Computed values

Q: What does PBE+D3(BJ) give for an isolated sheet of C2NbSb?
A: The lattice constant a is 3.393 Å, the mean distance to the nearest neighbour is 2.095 Å and the height between the outermost atoms is 3.664 Å.

Task: estimate the SCAN result for Al4Cu2NiRh (Pmm2).
Answer: density of states within about 0.4 eV of the Fermi level 0.304 states/eV per atom

Q: What does GGA-PBE give for GdGe2LaSn2 (Pmm2) (superlattice with a 2 + 2 repeat)?
A: The net magnetic moment is 1.16 μB/atom.

Task: estimate the r²SCAN result for an isolated sheet of Se2Sn (bilayer, 0° twist, Se atop Se).
Answer: ionization energy 6.25 eV

Task: estimate the DFT-LDA result for an isolated sheet of MoSe2 (180°-twisted bilayer with Se in the hollow position).
Answer: binding energy of the two layers 0.163 J/m²

Task: estimate the PBE+D3(BJ) result for Cd4S2TeSe (P-4m2) (1 + 1 superlattice) (remark: doubtful).
Answer: hole mass (harmonic mean over directions) 0.203 m_e

Q: What does revPBE give for ordered Sc0.5In0.5N (P3m1) (superlattice with a 4 + 4 repeat)?
A: The mean electron effective mass is 0.21 m_e.

Q: What does GGA-PBEsol give for WZ AlAs (remark: doubtful)?
A: The mean distance to the nearest neighbour is 2.459 Å.

Q: What does PET-OMAD-S (machine-learned potential) give for Sc2V2AlGaAs2 (Pm) (1 + 1 superlattice)?
A: The bulk modulus is 115 GPa.

Task: estimate the GGA-PBEsol result for CGePb4Sn2 (P-4m2) (superlattice with a 2 + 2 repeat).
Answer: volume 31.0 Å³/atom

When HfH2 (I4/mmm) is measured, the volume is 8.79 Å³/atom (diffraction).
Task: estimate the GGA-PBEsol result for epsilon-HfH2 (I4/mmm).
Answer: volume 8.4 Å³/atom

Q: What does PET-OMat-S (machine-learned potential) give for Li2TaNbO6 (R3) (2 + 2 superlattice)?
A: The volume is 10.9 Å³/atom.

Task: estimate the HSE06@PBE result for an isolated sheet of SSeW (180°-twisted bilayer with S in the hollow position).
Answer: calculated band gap 1.57 eV

Task: estimate the rev-vdW-DF2 result for an isolated sheet of Br2Pb (bilayer, parallel stacking, Br above subsurface Br).
Answer: ionization energy 7.05 eV

Q: What does revPBE give for WReP2 (Pmm2) (remark: doubtful: it includes the strain energy of another functional's geometry)?
A: The formation energy is -0.21 eV/atom.

Q: What does GGA-PBE give for AgCo6Ir (P-6m2) (superlattice with a 1 + 1 repeat)?
A: The net magnetic moment is 1.34 μB/atom.

Q: What does PBE0@PBE give for an isolated sheet of GaTe (bilayer, 0° twist, Te atop Te)?
A: The electron affinity is 3.39 eV.

Task: estimate the MACE-MPA-0 (machine-learned potential) result for ordered HfGe0.5Si0.5O4 (Cmmm).
Answer: formation energy -2.89 eV/atom

Q: What does r²SCAN+rVV10 give for Si2TaY (Pmc21) (remark: doubtful: it includes the strain energy of another functional's geometry)?
A: The formation energy is -0.57 eV/atom.

Task: estimate the GGA-PBE result for ordered Cs0.25K0.25Na0.5Au (Pmmm) (superlattice with a 2 + 2 repeat) (remark: doubtful: the k-mesh, or the interpolation on it, may be too coarse).
Answer: density of states within about 0.4 eV of the Fermi level 0.128 states/eV per atom

Q: What does MS2 give for AlInGaP2As (Pmm2) (2 + 2 superlattice)?
A: The volume is 22.9 Å³/atom.

Q: What does PET-OMat-S (machine-learned potential) give for AgCoCuNiSn4 (Pm) (superlattice with a 2 + 2 repeat)?
A: The formation energy is -0.06 eV/atom.

Task: estimate the PET-OMat-S (machine-learned potential) result for CNTa2Ti2 (Cmm2) (superlattice with a 2 + 2 repeat).
Answer: shear modulus (Hill average) 120.1 GPa and Young's modulus (Hill average) 304.8 GPa

Task: estimate the TPSS result for BiCl2O2Y (P4mm) (superlattice with a 1 + 1 repeat).
Answer: volume 17.8 Å³/atom

Task: estimate the DFT-LDA result for an isolated sheet of S2W (bilayer, 0° twist, S atop S).
Answer: electron affinity 3.73 eV

Task: estimate the PBE+D3(BJ) result for RbNaLi2Se4 (P-3m1) (2 + 2 superlattice).
Answer: hole mass (harmonic mean over directions) 0.878 m_e

In experiments on TiAl (phase not stated), the band gap is 0 eV (metallic, no gap).
Q: What does GGA-PBEsol give for TiAl (P4/mmm) (3 + 3 superlattice)?
A: The calculated band gap is 0.00 eV.

Q: What does HSE give for a sheet of InS?
A: The ionization energy is 6.94 eV.

Task: estimate the GFN1-xTB (tight binding) result for ordered Al0.5Ga0.5P (P3m1) (superlattice with a 3 + 3 repeat).
Answer: volume 22.0 Å³/atom

Experiment gives MoO3 (orthorhombic alpha-MoO3, Pnma) a band gap of 3.2 eV.
Q: What does mBJ give for MoO3 (P4/nmm)?
A: The calculated band gap is 0.48 eV.

Task: estimate the r²SCAN+rVV10 result for an isolated sheet of BiSSbTe2 (bilayer, one layer rotated by 180°, Te directly above Te) (remark: doubtful).
Answer: ionization energy 5.07 eV

Task: estimate the LDA (VWN) result for TiNbCo2Pt2Al2 (Pmmm) (1 + 1 superlattice) (remark: doubtful: the average over energy may be far from the value at the Fermi level itself, and can even change the other way).
Answer: density of states within about 0.4 eV of the Fermi level 1.007 states/eV per atom